DFT results

WMo3C4 in Pmm2 (+2.4% biaxial strain in the (001) plane) was studied in rSCAN, where its computed band gap equals 0.00 eV. Within DFT (LDA), Au4InBi in R3 (-4.5% biaxial strain in the (0001) plane) is found to have a computed band gap of 0.00 eV. In experiments on unstrained ScB2 (P6/mmm), the band gap is 0 eV (a metal, no gap). Within DFT (r2SCAN), AlB2-type scandium diboride in P6/mmm, no. 191 (uniaxial strain ε = -1% along [1-100]) is found to have a computed band gap of 0.00 eV. In experiments on WSe2 (P63/mmc), the band gap is 1.32 eV (layered bulk crystal, scanning tunnelling spectroscopy). 2H-WSe2 in P63/mmc was studied in HSE06@PBE, where its computed band gap equals 1.26 eV. ordered W0.75Mo0.25O3 in P4, no. 75 was studied in PBE0@PBE, where its computed band gap equals 2.97 eV. CoPdSi2 in P21, no. 4 ((100) biaxial strain, ε∥ = +3%, ε⊥ = 0) was studied in DFT (r2SCAN), where its computed band gap equals 0.00 eV. ScNbMo2Fe2 in Imm2, no. 44 (uniaxial strain ε = +0.5% along [010]) was studied in DFT-PBEsol, where its computed band gap equals 0.00 eV. Within DFT (r2SCAN), a 2D sheet of WVS4 (-1.5% equibiaxial in-plane strain) is found to have a computed band gap of 0.00 eV. In experiments on ZnS (P63mc), the band gap is 3.84 eV (6H). Within PBE0@PBE, 6H-ZnS in P63mc is found to have a computed band gap of 3.94 eV. In experiments on unstrained NiBi (B8_1, P63/mmc), the band gap is 0 eV (a metal, no gap). Within DFT-PBEsol, NiAs-type NiBi in P63/mmc (-1% uniaxial strain along [0001]) is found to have a computed band gap of 0.00 eV. Within vdW-DF-cx, TlNiSb2 in P-4m2, no. 115 (in the TlAlSb2 lattice) is found to have a computed band gap of 0.00 eV. Within PBE0@PBE, SnGeSeTe in R3m, no. 160 ((11-20) in-plane biaxial strain of -0.5%) is found to have a computed band gap of 1.00 eV. When CdZn3O4 (alloy, P63mc) is measured, the band gap is 2.46 eV (film, near-band-edge luminescence). CdZn3O4 in Cm (+2.4% biaxial strain in the (001) plane) was studied in DFT-PBEsol, where its computed band gap equals 0.24 eV. In2NP in Pmc21, no. 26 (uniaxial strain ε = +2% along [100]) was studied in DFT-PBEsol, where its computed band gap equals 0.00 eV. Within DFT-PBEsol, Sr2HfPbO6 in P4/mmm, no. 123 is found to have a computed band gap of 0.82 eV. Within DFT-PBEsol, Hf2ZrSnO8 in Pmm2, no. 25 is found to have a computed band gap of 2.81 eV. Measurements on unstrained SrTiO3 (cubic perovskite, Pm-3m) find a band gap of 3.2 eV. SrTiO3 in P63/mmc (+3.6% biaxial strain in the (0001) plane) was studied in DFT (LDA), where its computed band gap equals 1.51 eV. Within DFT-PBEsol, RbAgCuBr4 in I-4m2, no. 119 is found to have a computed band gap of 0.00 eV. Within PBE+D3, MgAl7 in R-3m (on the lattice of GaAl7) is found to have a computed band gap of 0.00 eV. Within DFT-PBEsol, ordered In0.2Al0.8Sb in Cm, no. 8 (in the InGa4Sb5 lattice) is found to have a computed band gap of 1.01 eV. Within r²SCAN+D3(BJ), NbMo3S8 in Pmm2 (+1.5% uniaxial strain along [001]) is found to have a computed band gap of 0.00 eV. NaMgHBr2 in P2/m was studied in HSE06@PBE, where its computed band gap equals 4.75 eV. Measurements on ZnGeN2 (orthorhombic, Pna21) find a band gap of 3.3 eV (direct). zinc germanium nitride (ZnGeN2) in P21/c, no. 14 was studied in HSE06@PBE, where its computed band gap equals 2.93 eV. InAl2P2N in P3m1, no. 156 was studied in hybrid DFT (HSE06), where its computed band gap equals 0.00 eV.